- yttrium phosphate (YPO4) (space group Cmcm): DFT (r2SCAN) net moment 0.00 μB/atom
- AcSF (space group P4/nmm): DFT (r2SCAN) volume 21.1 Å³/atom
- CuNbS3 (space group Pnma): DFT (r2SCAN) density 3.94 g/cm³, energy above competing phases 37 meV/atom, cohesive energy 4.70 eV/atom
- Tm2Ir3Cu (space group Cm): DFT (r2SCAN) volume 16.9 Å³/atom
- Cs2AgBiCl6 double perovskite (space group Fm-3m): hybrid DFT (HSE06) theoretical band gap 2.76 eV; vs lab value: band gap 2.8 eV (indirect)
- MnZrI6 (space group P-31c): r²SCAN+U+rVV10 energy of formation -0.98 eV/atom
- PdI2Br (space group C2/m): r²SCAN+rVV10 volume 29.6 Å³/atom
- LaTiO3Cl (space group C2/m): r²SCANh net moment 0.00 μB/atom
- Sr3Tm2S6 (space group R-3c): hybrid DFT (HSE06) density 4.83 g/cm³, energy above competing phases 65 meV/atom
- SrPtAs (space group P63/mmc): r²SCAN+rVV10 volume 23.3 Å³/atom
- spinel MgSc2Se4 (space group Fd-3m), gap: G0W0, wavelength: 480, thickness: 500: r²SCAN+rVV10 theoretical Kane energy of the transition across the least direct gap 0.07 eV
- Li3EuAg2 (space group P6/mmm): DFT (r2SCAN) density 5.13 g/cm³, energy above competing phases 6 meV/atom, cohesive energy 2.28 eV/atom, states at Fermi level 0.51 per eV per atom
- Cs8O (space group Fm-3m): DFT (r2SCAN) volume 93.2 Å³/atom
- CaPt(OH)6 (space group P-31c): r²SCAN+rVV10 volume 9.5 Å³/atom
- TmNi2Ge (space group Pnma): DFT (r2SCAN) (remark: 4f moments left out) net moment 0.00 μB/atom
- CuTh2Te6 (space group Pm): r²SCAN+rVV10 volume 31.2 Å³/atom
- Hf3ZnN (space group Pm-3m): DFT-PBE energy of formation -0.71 eV/atom
- HfPdSi (space group Pnma): DFT (r2SCAN) volume 16.0 Å³/atom; vs lab value: volume 16.05 Å³/atom (diffraction)
- Zr2CoOs (space group Fm-3m): DFT (r2SCAN) largest atomic moment 1.57 μB, magnetisation 0.19 T, size of the spin polarisation at Fermi level 60 %, lead of parallel spins over the best other order 44 meV per magnetic atom
- LaTiNbO6 (space group Cm): DFT (r2SCAN) net moment 0.00 μB/atom
- CuFeCrO4 (space group Imma): r²SCAN+U density 5.37 g/cm³
- KEuCo2O6 (space group P4/mmm): DFT (r2SCAN) largest atomic moment 6.10 μB, magnetisation 0.09 T, size of the spin polarisation at Fermi level 60 %, lead of parallel spins over the best other order -31 meV per magnetic atom
- HgPtF6 (space group R-3m): hybrid DFT (HSE06) theoretical least direct gap 2.45 eV
- SmPtSb (space group F-43m): DFT-PBE density 10.31 g/cm³, energy above competing phases -129 meV/atom
- Co2TeO6 (space group Pc): r²SCAN+U energy of formation -1.08 eV/atom
- CuMo6S8 Chevrel phase: derived from a Pourbaix diagram (r²SCAN, with tabulated energies of ions and oxides) largest driving force per Mo atom to decompose in water at pH 0 from −0.2 to 0.2 V 0.63 eV
- SrPd2Ge2 (space group I4/mmm): DFT (r2SCAN) density 7.44 g/cm³, energy above competing phases -30 meV/atom, cohesive energy 4.28 eV/atom, states at Fermi level 0.53 per eV per atom
- C5H3NCl4 (space group P1), nonmagnetic calculation: r²SCAN+D4 density 1.72 g/cm³
- TaRhSn (space group F-43m), share: 15: HSE06 with 15% exact exchange band gap by HSE06 with 15% exact exchange 1.40 eV
- NaLiAlSb (space group F-43m): hybrid DFT (HSE06) energy of formation -0.14 eV/atom
- PWO (PbWO4) (space group P3121): DFT-PBE density 5.62 g/cm³, energy above competing phases 23 meV/atom, cohesive energy 5.88 eV/atom; vs lab value: PbWO4 (scheelite, I41/a): density 8.23 g/cm³ (single crystal, X-ray density, X-ray diffraction)
- VOs (space group Pm-3m), nonmagnetic calculation: DFT (r2SCAN) density 14.80 g/cm³, cohesive energy 6.70 eV/atom, states at Fermi level 1.325 per eV per atom